First-principles data

hexagonal ZrVB$_4$ in P6/mmm, #191, on the lattice of TaVB4 | r2SCAN | resistivity ρ at 300 K 6.8 micro-ohm cm
trigonal CaLa$_2$Se$_3$ in P-3m1, #164, on the lattice of BaLa2Se3 | r2SCAN | resistivity ρ at 300 K 83.6 micro-ohm cm
Hf2ZrAg in P4/mmm | r2SCAN | resistivity ρ at 300 K 42.2 micro-ohm cm
Mg6Rh2Pd in P-3m1 | PBEsol | resistivity ρ at 300 K 7.1 micro-ohm cm
ZrTi3Zn4 in P4mm | r2SCAN | resistivity ρ at 300 K 50.2 micro-ohm cm
tetragonal BaGa$_4$Si$_3$ in P4/mmm, #123 | r2SCAN | resistivity ρ at 300 K 14.3 micro-ohm cm
tetragonal YPdZnSi$_2$ in I-4m2, #119 | r2SCAN | resistivity ρ at 300 K 12.4 micro-ohm cm
CuPdIn in C2/m | PBEsol | resistivity ρ at 300 K 9.0 micro-ohm cm
Mo2SnN in P63/mmc | PBEsol (remark: doubtful) | resistivity ρ at 300 K 100.2 micro-ohm cm
tetragonal LaMo$_2$Si$_2$C in P4/mmm, #123 | PBEsol | resistivity ρ at 300 K 37.8 micro-ohm cm
tetragonal Ni$_2$CuIn in I4/mmm, #139 | r2SCAN | resistivity ρ at 300 K 4.5 micro-ohm cm
rhombohedral Hf$_2$SnN in R3m, #160 | PBEsol | resistivity ρ at 300 K 15.4 micro-ohm cm
trigonal Nb$_2$WRuC$_4$ in P3m1, #156 | r2SCAN | resistivity ρ at 300 K 36.1 micro-ohm cm
tetragonal Sc$_2$Ge in P4/nmm, #129, on the lattice of Ti2Ge | PBEsol | resistivity ρ at 300 K 43.1 micro-ohm cm
Ni2Cu3Al3 in P-62m | PBEsol | resistivity ρ at 300 K 7.7 micro-ohm cm
orthorhombic RuNiGaAl in Pmmm, #47 | PBEsol | resistivity ρ at 300 K 6.8 micro-ohm cm
hexagonal ScCuGe in P-62m, #189 | PBEsol (remark: doubtful) | resistivity ρ at 300 K 32.1 micro-ohm cm
SrZn2GaSi in I4mm | r2SCAN | resistivity ρ at 300 K 16.0 micro-ohm cm
hexagonal TiTaNb$_4$N$_6$ in P-6m2, #187 | r2SCAN | resistivity ρ at 300 K 33.8 micro-ohm cm
hafnium indium carbide MAX phase in P6$_3$/mmc, #194, at 8 GPa | PBEsol | resistivity ρ at 300 K 11.1 micro-ohm cm; vs expt.: Hf2InC (P63/mmc) at ambient pressure: resistivity 20 μΩ cm (polycrystal, 295 K)
tetragonal MoIrZn in P4mm, #99 | PBEsol | resistivity ρ at 300 K 16.4 micro-ohm cm
tetragonal TaNb$_2$Mo$_5$ in I4/mmm, #139, on the lattice of TaW2Mo5 | r2SCAN | resistivity ρ at 300 K 4.3 micro-ohm cm
Mg2ScCu in P4mm | PBEsol | resistivity ρ at 300 K 12.0 micro-ohm cm
tetragonal Ti$_2$Ru$_4$IrAl$_3$ in P4mm, #99 | r2SCAN | resistivity ρ at 300 K 15.2 micro-ohm cm
cubic Ca$_2$PdPt in Fm-3m, #225 | r2SCAN | resistivity ρ at 300 K 9.2 micro-ohm cm
hexagonal HfZrNbN$_3$ in P6$_3$mc, #186 | r2SCAN | resistivity ρ at 300 K 44.6 micro-ohm cm
monoclinic WMoNi$_2$ in Pm, #6 | r2SCAN | resistivity ρ at 300 K 20.5 micro-ohm cm
cubic MgIrAgAl in F-43m, #216 | PBEsol | resistivity ρ at 300 K 5.9 micro-ohm cm
LaRu2B2 in Fddd | PBEsol | resistivity ρ at 300 K 64.8 micro-ohm cm
tetragonal Y$_2$LaInO in P4/mmm, #123, on the lattice of Y2ScInO | PBEsol | resistivity ρ at 300 K 22.0 micro-ohm cm
monoclinic HfNb$_2$TiN$_2$ in Pm, #6 | r2SCAN | resistivity ρ at 300 K 43.0 micro-ohm cm
monoclinic TaNbWCu$_3$ in Pm, #6 | r2SCAN | resistivity ρ at 300 K 24.5 micro-ohm cm